{"formula": "Fe2OF4", "sg": "Amm2", "xc": "r²SCAN+U", "V/N [Å3/atom]": 13}
{"formula": "Th2OsTe", "sg": "P6_3/mmc", "xc": "PBE", "E_form [eV/atom]": -0.8}
{"formula": "Sc2IrGa8", "sg": "P4/mmm", "case": "NSP calculation", "xc": "r²SCAN", "incompressibility [GPa]": 96}
{"formula": "Zr5GaSb3", "sg": "Cmcm", "xc": "r²SCAN", "V/N [Å3/atom]": 22}
{"formula": "MoF3", "sg": "Pm-3m", "xc": "PBEsol", "frontier d-band width W [eV]": 1.94, "t_max (frontier d bands) [eV]": 0.236, "variation in orbital energy among the frontier d orbitals [eV]": 0.00}
{"formula": "ZrRhPb", "sg": "F-43m", "xc": "r²SCAN", "E_form [eV/atom]": -0.5}
{"formula": "NpSe2", "sg": "Cmcm", "xc": "r²SCAN", "V/N [Å3/atom]": 26}
{"formula": "Rb2KCuF6", "sg": "Fm-3m", "xc": "r²SCAN", "decomposition energy per F2 released [eV per molecule]": 4.20, "weight fraction released as F2 in the first step [%]": 4.9}
{"formula": "Gd3Pd4", "sg": "R-3", "xc": "r²SCAN", "D_calc [g/cm^3]": 10.11, "E_hull (compound itself excluded from the hull) [meV/atom]": -2, "cohesive energy per atom [eV/atom]": 4.93, "DOS(E_F) [per eV per atom]": 0.43}
{"formula": "TiMnFe", "sg": "Cmcm", "xc": "r²SCAN", "modulus of rigidity (G) [GPa]": 81, "Young's modulus [GPa]": 199}
{"formula": "AlCl3", "sg": "C2/m", "xc": "r²SCAN+rVV10", "V/N [Å3/atom]": 22, "experimental value": "volume = 22.09 Å³/atom (diffraction)"}
{"formula": "Tl4SiO4", "sg": "P-3", "xc": "r²SCAN", "D_calc [g/cm^3]": 8.05, "E_hull (compound itself excluded from the hull) [meV/atom]": 68, "cohesive energy per atom [eV/atom]": 4.18}